{"formula": "MgCd2HgTe4", "sg": "R3m", "case": "(11-20) surface, 9.2 Å film", "xc": "HSE", "mean distance to the nearest neighbour [Å]": 2.770, "distance between the film's outermost nuclei [Å]": 7.490, "shortest distance between two atoms [Å]": 2.741}
{"formula": "Pd8AuIn2 (001)", "sg": "C2/m", "case": "6.0-Å-thick slab", "xc": "r2SCAN+SOC", "work function [eV]": 4.40}
{"formula": "BaMgBi2 (100)", "sg": "P4/nmm", "case": "9.3-Å-thick slab", "xc": "TASK", "electron affinity [eV]": 3.04}
{"formula": "CaSn2Bi2", "sg": "Cmcm", "xc": "HSE12s", "density of states within about 0.4 eV of the Fermi level [states/eV per atom]": 0.344}
{"formula": "SrCuMnSe3 (110)", "sg": "Cmcm", "case": "3.7-Å-thick slab", "xc": "HSE", "remark": "doubtful: it includes the strain energy of another functional's geometry", "surface energy [J/m2]": 0.35}
{"formula": "TlCl (001)", "sg": "Fm-3m", "case": "19.0-Å-thick slab", "xc": "HSE", "ionization potential [eV]": 6.02}
{"formula": "InSiS3", "case": "2D sheet", "xc": "HSE", "electron effective mass [m_e]": 0.27}
{"formula": "ordered W0.75Mo0.25", "sg": "Fm-3m", "xc": "HSE", "remark": "doubtful", "density of states within about 0.4 eV of the Fermi level [states/eV per atom]": 0.385}
{"formula": "Sr2SnPbH12", "sg": "R-3", "xc": "LDA", "elastic constant C33 [GPa]": 138.7, "elastic constant C44 [GPa]": 10.06, "highest zone-centre vibration of the computed cell [cm⁻¹]": 1539, "Poisson's ratio (Hill average)": 0.236, "longitudinal speed of sound in a polycrystal [km/s]": 3.500, "transverse speed of sound in a polycrystal [km/s]": 2.058}
{"formula": "Fr3RbCuAg3", "sg": "Fmmm", "xc": "HSE", "computed band gap [eV]": 0.00}
{"formula": "ZrIrAlGa", "sg": "Cmc21", "xc": "SevenNet-l3i5 (machine-learned potential)", "volume [Å³/atom]": 17.1}
{"formula": "TiCo2NiSi2 (010)", "sg": "P21/m", "case": "7.3-Å-thick slab", "xc": "r²SCAN", "mean distance to the nearest neighbour [Å]": 2.275, "distance between the film's outermost nuclei [Å]": 5.825, "shortest distance between two atoms [Å]": 2.211}
{"formula": "Co2WSi2", "sg": "Fmmm", "xc": "HSE", "density of states within about 0.4 eV of the Fermi level [states/eV per atom]": 0.418, "shear modulus (Hill average) [GPa]": 107.3, "Young's modulus (Hill average) [GPa]": 282.4, "elastic constant C11 [GPa]": 379.2, "elastic constant C12 [GPa]": 203.6, "elastic constant C13 [GPa]": 178.1}
{"formula": "KBiO2", "sg": "C2/c", "case": "substitutional Pb impurity at the Bi site, 1/8 substitution", "xc": "GGA-PBEsol", "net spin moment of the cell [μB]": 1, "largest spin moment on one atom [μB]": 0.159}
{"formula": "NbRu2Pt", "sg": "P4/mmm", "case": "neutral Pt vacancy, 32 atoms per supercell", "xc": "HSE", "density of states within about 0.4 eV of the Fermi level [states/eV per atom]": 0.560}
{"formula": "ordered ReSe0.5Te1.5", "sg": "P-1", "xc": "r2SCAN+D3(BJ)", "hole mass (harmonic mean over directions) [m_e]": 0.611}
{"formula": "AsSeCl", "sg": "P3m1", "xc": "rSCAN", "computed band gap [eV]": 1.32}
{"formula": "Co2Sn3", "sg": "P63/mmc", "xc": "r²SCAN", "density [g/cm³]": 8.587, "mean distance to the nearest neighbour [Å]": 2.551, "lattice constant a [Å]": 4.090, "lattice constant c [Å]": 12.65, "mean distance from Co to its 8 nearest neighbours [Å]": 2.627}
{"formula": "scheelite ZrGeO4", "case": "substitutional Li impurity at the Ge site, 1/10 substitution", "xc": "N12", "net spin moment of the cell [μB]": 3, "largest spin moment on one atom [μB]": 0.446}
{"formula": "V6Ga2C", "case": "film, in (101) orientation,, thickness ≈ 9 Å, indices referred to the ordered cell", "xc": "r²SCAN", "work function [eV]": 4.31}
{"formula": "Mo3S2Se4", "case": "neutral S vacancy (site 1 of 2) in a sheet, 27 atoms per supercell", "xc": "HISS", "computed widest gap near the Fermi level [eV]": 1.419, "computed gap between filled and empty levels [eV]": 1.419}
{"formula": "wolframite-type MnWO4", "xc": "rSCAN", "largest spin moment on one atom [μB]": 4.466, "observed": "ordered moment = 4.6 μB (for Mn, at a low temperature, by neutron powder diffraction, on a polycrystal)"}
{"formula": "ScTiSi", "sg": "P4/nmm", "case": "(001) surface, 7.2 Å film", "xc": "vdW-DF-cx", "density of states within about 0.2 eV of the Fermi level [states/eV per atom]": 0.760}
{"formula": "ordered Cd0.8Zn0.2Te (010)", "sg": "Cm", "case": "4.5-Å-thick slab", "xc": "GGA-PBEsol", "electron affinity [eV]": 3.32}
{"formula": "NaAuC2", "sg": "P4/mmm", "xc": "HSE", "computed smallest direct gap [eV]": 2.201}
{"formula": "Sc2V3O8", "sg": "C2/m", "case": "substitutional Cl impurity at the O site (next to 1 Sc and 2 V), 1/16 substitution", "xc": "LDA", "density of states within about 0.4 eV of the Fermi level [states/eV per atom]": 0.618, "spin polarisation near the Fermi level [%]": 49.04, "net spin moment of the cell [μB]": 8.276, "largest spin moment on one atom [μB]": 1.619}
{"formula": "Hf2TiMo3N6", "sg": "P1", "xc": "optPBE-vdW", "density of states within about 0.4 eV of the Fermi level [states/eV per atom]": 0.316}
{"formula": "ScInZnSe3", "sg": "P21/m", "case": "neutral Se vacancy (next to 1 Sc and 3 Zn), 24 atoms per supercell", "xc": "HSE", "computed widest gap near the Fermi level [eV]": 1.829, "computed gap between filled and empty levels [eV]": 1.829}
{"formula": "Sr4Sn2Bi5", "sg": "P2/m", "case": "(001) surface, 9.9 Å film", "xc": "r2SCAN+SOC", "surface energy [J/m2]": 0.46}
{"formula": "In3S4", "sg": "Fd-3m", "case": "substitutional Ni impurity at the In site (4-fold site), with 8.33% nickel", "xc": "PBEsol+DMFT", "largest lasting moment of a d shell in the paramagnet [μB]": 0.261, "largest instantaneous moment of a d shell [μB]": 1.027}
{"formula": "MgCd4ZnS6", "sg": "Pm", "case": "neutral S antisite on the Cd site (site 3 of 4), 24 atoms per supercell", "xc": "r²SCAN", "mean outward shift of the defect site's first shell of neighbours [Å]": 0.096, "largest shift of a host atom [Å]": 0.914}
{"formula": "Cs2PuO2Cl4 (001)", "sg": "C2/m", "case": "5.9-Å-thick slab", "xc": "vdW-DF2", "largest spin moment on one atom [μB]": 2.185}